First-principles data

formula	space group	case	method	remark	theoretical minimum direct energy gap [eV]	experiment
Br₂Cs₃O₂Rb₃	Fmmm	under biaxial strain of +3% in the (001) plane, other dimensions fixed	PBE+D3	doubtful: the gap is so narrow that the bands may be crossed or inverted	0.144	-
SSeW	P-3m1	under biaxial strain of +2% in the (0001) plane, other dimensions fixed	GFN1-xTB (tight binding)	-	0.749	SSeW (alloy, P63/mmc): optical gap = 1.77 eV (1 layer, micro-photoluminescence peak)
low quartz (O₂Si)	-	+1.6% isotropic strain within the (0001) plane	PBE0@PBE	-	8.528	unstrained O2Si (P42/mnm): optical gap = 8.75 eV (single crystal, 290 K, optical absorption threshold)
AsBaLi	P-6m2	-1.2% isotropic strain within the (0001) plane	HSE06 hybrid DFT	-	1.220	-
HfS₂Se₂Sn	-	2D sheet	HSE06 hybrid DFT	doubtful: the step to a band edge, which was taken from another method's bands, may not hold here	1.050	-
SnSi7	P-43m	-0.5% biaxial strain in the (001) plane	HSE06 hybrid DFT	-	0.739	-
SrLa2P2Cl2	Cc	-0.5% biaxial strain in the (001) plane	HSE06@PBE	-	1.910	-
TiSiC2	P3m1	-3% uniaxial strain along [0001]	GW (G0W0 from PBE)	-	1.813	-
CsInNb₂O₇	P4/mmm	-	DFT (PBE)	doubtful: the gap is so narrow that the bands may be crossed or inverted	0.071	-
AuBr₄Ga	C2/m	-	GW (G0W0 from PBE)	-	3.115	-
ordered Mg₀.₅Zn₀.₅O	P3m1	+1% isotropic strain within the (0001) plane	r2SCAN meta-GGA	-	2.318	Mg0.5Zn0.5O (alloy, P63mc): band gap = 4.5 eV (film)
ordered Mg₀.₂₅Zn₀.₇₅O	R3m	+3% strain along [1-100], no Poisson relaxation	PBE+D4	-	0.990	Mg0.25Zn0.75O (alloy, P63mc): band gap = 3.83 eV (film, optical absorption)
S₂Se₂SnTi	P3m1	-3% isotropic strain within the (0001) plane	PBE0	doubtful: the step to a band edge, which was taken from another method's bands, may not hold here	1.387	-
Mg₃S₂Se	P3m1	at p = 4 GPa	vdW-DF2	-	2.970	-
AsGa₃P₂	I-4m2	-	GW (G0W0 from PBE)	-	2.136	-
Al₂GaN₄Sc	Pm	-	HSE06 hybrid DFT	-	4.674	-
Ca₂FN	P-3m1	-	HSE06@PBE	-	2.710	-
WZ AsGa	-	+1.5% isotropic strain within the (0001) plane	HSE06 hybrid DFT	-	1.148	unstrained AsGa (sphalerite, F-43m): band gap = 1.43 eV (at Γ)
InSbOF5	C2/m	+6.75% shear strain between [001] and [010]	DFT (PBEsol)	-	1.061	-
Au₂S₄W	P-42m	-	GW (G0W0 from PBEsol)	-	1.764	-
O₃PbRb₂	Cmcm	constrained to the Cs₂PbO₃ lattice	AM05	-	1.218	-
cubic BP	-	-	PBE+D3(BJ)	-	3.440	BP (F-43m): smallest direct gap = 4.25 eV (film, photo- and electroreflectance)
Ag₃CsS₂	C2/m	-	DFT (PBEsol)	-	0.394	-
S₄SnTi	-	2D sheet	PBE+SOC	doubtful: the gap is so narrow that the bands may be crossed or inverted	0.708	-
O₆SnSr₂Ti	Fm-3m	at p = 4.5 GPa	HSE06 hybrid DFT	-	4.848	-
3R-S₂W	-	-	GFN1-xTB (tight binding)	doubtful: it relaxed to a cell whose proportions differ from the given one's by over 8%	2.160	smallest direct gap = 2.06 eV (3R, 77 K, A exciton transition energy, exciton binding not added)
w-BN	-	-2.4% strain along [11-20], no Poisson relaxation	GW (G0W0 from PBE)	-	10.20	BN (hexagonal (h-BN), P63/mmc): smallest direct gap = 6.4 eV (film, 300 K, photocurrent spectroscopy)
Al₃Ga₂InN₆	P3m1	constrained to the Sc₃InGa₂N₆ lattice	optB88-vdW	-	0.894	-
otavite (CCdO₃)	-	+3% isotropic strain within the (0001) plane	HSE06@PBE	-	5.256	-
Bi₂OSr₄	I4/mmm	-	r2SCANh	-	1.904	-
Li₅O₅Ta	C2/m	+1.6% strain along [100], no Poisson relaxation	HSE06 hybrid DFT	-	5.365	-
ordered Ga₀.₂₅Al₀.₇₅N	P3m1	-	GW (G0W0 from PBE)	-	4.627	Ga0.25Al0.75N (alloy, wurtzite, P63mc): band gap = 5.25 eV (film, 300 K, deep-UV photoluminescence)